{"formula": "WMo₃S₈", "sg": "Pmm2", "case": "neutral vacancy on the Mo sublattice (site 1 of 3), calculated in a cell of 24 atoms", "xc": "vdW-DF", "remark": "doubtful: the moment doesn't fit the electron count, so bands are partly filled on this k-mesh", "net magnetic moment of the simulation cell (spin only) [μ_B]": 1.843, "max. atomic spin moment ms [μ_B]": 0.269}
{"formula": "half-Heusler ScNiSb", "sg": "F-43m", "case": "(110) surface, 10.7 Å film", "xc": "r2SCAN", "remark": "doubtful: so small a gap may close between the k-points", "calculated band gap Eg [eV]": 0.05, "expt.": "bulk ScNiSb (F-43m): band gap = 0.38 eV (Arrhenius fit of resistivity)"}